Simulation summary

Formula; Symmetry; System; Theory; Remark; Result; measured
B8SbAs5P2; Pm, #6; -; r2SCAN meta-GGA; -; net spin moment 0.0 Bohr magnetons per atom; -
Cu3AuO4; P2/m, #10; -; r2SCAN meta-GGA; -; net spin moment 0.0 Bohr magnetons per atom; -
GdAlO3 perovskite; Pnma; -; HSE06 hybrid DFT; -; "calculated direct band gap 6.92 eV; calculated density 7.45 g/cm³; formation energy with respect to competing phases -8 meV per atom"; optical gap = 7.08 eV (host exciton energy), density = 7.4 g/cm³ (perovskite, theoretical full density)
KGaTiO4; I-4, #82; (100) facet; r2SCAN meta-GGA; -; ionisation energy 6.7 eV; -
Cd6ZnSb2Te4; C2; -; r2SCAN+rVV10; -; volume 32 Å^3/atom; -
Na2Si2O5; Pbam, #55; -; r2SCAN meta-GGA; -; formation energy -2.6 eV/atom; Na2Si2O5 (phase not stated): formation enthalpy = -590.78 kcal/mol (single crystal, 298.15 K, HF solution calorimetry)
ZrPt12; I4/mmm; -; r2SCAN meta-GGA; -; net spin moment 0.0 Bohr magnetons per atom; -
In2Ga7AlAs10; P1, #1; -; r2SCAN+rVV10; -; formation energy -0.4 eV/atom; -
Ta3Ga2N2; P-6m2, #187; -; r2SCAN meta-GGA; -; formation energy -0.8 eV/atom; -
Mn2FeGa2Al; Pmm2, #25; -; r2SCAN meta-GGA; -; net spin moment 0.0 Bohr magnetons per atom; -
BeAlO2(OH); R3m; -; r2SCAN+rVV10; -; formation energy -2.7 eV/atom; -
Y12Co35AuB24; Cmmm, #65; -; r2SCAN meta-GGA; the magnetic order is undecided; net spin moment 0.0 Bohr magnetons per atom; -
Zr3Ta3C; Fd-3m, #227; -; DFT (PBEsol); -; volume 18 Å^3/atom; -
SrYMgTaO6; Pc; -; r2SCAN meta-GGA; -; formation energy -3.4 eV/atom; -
Y4N2Te3; C2/m, #12; -; r2SCAN meta-GGA; -; formation energy -1.8 eV/atom; -
Ba2Sb; I4/mmm, #139; (101) facet; r2SCAN+rVV10; -; E_vac − E_F 2.4 eV; -